Calculated properties

## SrMgO2 in R-3m
DFT-LDA results
lowest zone-center optical phonon frequency (negative if imaginary): 162.9 cm⁻¹
mean electronic dielectric constant ε∞: 3.821
n_avg (long-wavelength limit, mean over directions): 1.955
birefringence (ne − no): 0.003

## Mg4 O8 Ti1 Zr1 in #12, +4.5% uniaxial strain along [001]
rigid-ion Morse (force field) results
cell volume per atom: 11.7 Å³ per atom

## HfZrRe2Si2 in Amm2
DFT (PBE) results
formation energy per atom: -0.77 eV/atom

## Mg1 Se2 Zn1 in #8
DFT (PBEsol) results
calculated lowest direct band-gap energy E_dir: 1.891 eV

## Si in Pm-3m, -1% biaxial strain in the (111) plane
DFT (PBEsol) results
a-axis length: 2.509 Å
volumetric mass density: 2.952 g/cc
average nearest-neighbor distance: 2.509 Å
minimum first-shell coordination distance d_min of Si: 2.509 Å
longest center-to-vertex distance in the Si coordination polyhedron: 2.509 Å
out-of-plane strain ε⊥ for the (111) orientation: 1.310 %
lab value: unstrained Si (diamond cubic, Fd-3m): density 2329 kg/m³ (298 K)

## Br6 Sn1 Zn1, 2D slab
DFT (PBEsol) results
average nearest-neighbor distance: 2.604 Å
thickness d from the bottommost to the topmost atom: 3.023 Å
a-axis length: 6.576 Å
average distance from the Sn site to its 6 nearest neighbors: 2.625 Å

## Ge1 Pt3 Si3 Ti1 in #6, -1% uniaxial strain along [010]
DFT (PBEsol) results
a-axis length: 5.605 Å
b: 3.533 Å
lattice constant c: 6.194 Å
volumetric mass density: 10.69 g/cc
average nearest-neighbor distance: 2.447 Å
minimum first-shell coordination distance d_min of Ti: 2.517 Å

## Lu1 O6 Pb2 Ta1 in #123
AM05 results
remark: doubtful
effective mass of electrons: 0.46 m_0

## Au1 Li1 O1 in #67
DFT (PBEsol) results
formation energy per atom: -0.94 eV/atom

## Pt2 S1 Se3 in #156
DFT-LDA results
cell volume per atom: 18.5 Å³ per atom

## strontium stannate in #74, +1.5% biaxial strain in the (001) plane
PBE+D3(BJ) results
E_strained − E_unstrained: 4.635 meV per atom
mean in-plane stress σ∥ (positive = tensile): 3.488 GPa

## B4 La1 Ru6 Th1 in #191, -3% biaxial strain in the (10-10) plane, other dimensions held
MACE-MPA-0 (machine-learned potential) results
E_strained − E_unstrained: 38.29 meV per atom
mean in-plane stress σ∥ (positive = tensile): -15.94 GPa

## LiInO2 in R-3m
HSEsol results
calculated lowest direct band-gap energy E_dir: 3.280 eV

## HgZnSTe in R3m
Stillinger-Weber (force field) results
lowest zone-center optical phonon frequency (negative if imaginary): 59.99 cm⁻¹

## Mg3 O4 Zn1 in #221
RPBE results
calculated lowest direct band-gap energy E_dir: 3.050 eV

## Ge2Si in I-4m2
GFN1-xTB (tight binding) results
cell volume per atom: 23.5 Å³ per atom

## In2 N5 Sc2 Y1 in #38
DFT (PBEsol) results
cell volume per atom: 12.5 Å³ per atom

## Cu1 La2 P2 Se1 in #187
r2SCAN meta-GGA results
calculated band gap Eg: 0.00 eV

## NiCO3 in R-3c
DFT-LDA results
largest local magnetic moment (spin contribution): 1.457 Bohr magnetons
lab value: ordered moment 1.9 μB (for Ni, at 4.5 K, by neutron diffraction, on a powder)

## aluminum chloride in #12, +1% biaxial strain in the (001) plane
PBEsol+D3 results
calculated band gap Eg: 4.96 eV

## Ga1 In1 O3 in #161, -0.8% biaxial strain in the (0001) plane
DFT (PBEsol) results
remark: without LO-TO splitting
highest phonon wavenumber at q = 0 (without LO–TO splitting): 642 cm⁻¹

## Hf2ZrTiO8 in R3m, at 8 GPa
PET-OMAD-S (machine-learned potential) results
cell volume per atom: 10.0 Å³ per atom

## Nb1 Se3 Te1 W1 in #156, -1% uniaxial strain along [1-100]
rev-vdW-DF2 results
cell volume per atom: 22.2 Å³ per atom

## Cd1 Se2 Zn1 in #160, +1.5% biaxial strain in the (0001) plane
PBE+D3(BJ) results
calculated lowest direct band-gap energy E_dir: 0.749 eV
lab value: unstrained Cd1 Se2 Zn1 (alloy, F-43m): band gap 2.1 eV (experimental value quoted from Adachi's 2009 compilation)

## TlGaSSe in P-6m2, -1% uniaxial strain along [1-100]
PET-OMAD-S+D3(BJ) (machine-learned potential) results
cell volume per atom: 24.0 Å³ per atom

## C4 Ta2 Ti1 V1 in #47, -1.6% biaxial strain in the (010) plane
PET-OMat-S (machine-learned potential) results
E_strained − E_unstrained: 11.86 meV per atom
mean in-plane stress σ∥ (positive = tensile): -11.74 GPa

## C1 P2 Pb2 Sc2 in #187
PET-OMAD-S (machine-learned potential) results
lowest zone-center optical phonon frequency (negative if imaginary): 41.58 cm⁻¹

## InGaS2, sheet, -1% biaxial strain in its plane
RPBE results
effective mass of electrons: 0.24 m_0

## Cu3 Pt1 in #221, at 2.5 GPa
revTPSS results
calculated band gap Eg: 0.00 eV
lab value: Cu3 Pt1 (ordered L1_2, Pm-3m) at ambient pressure: band gap 0 eV (metallic, no gap)

## Be5 Cd1 S3 Te3 in #156
PET-OMAD-S (machine-learned potential) results
bulk modulus B0: 65 GPa

## Mg1 Sn1 Te2 in #187, at 2 GPa
HSE06 hybrid DFT results
remark: doubtful: the step to a band edge, which was taken from another method's bands, may not hold here
calculated band gap Eg: 0.00 eV

## Ge2Si9C in P3m1
LAK results
density of states within about 0.4 eV of the Fermi energy: 0.040 states/eV per atom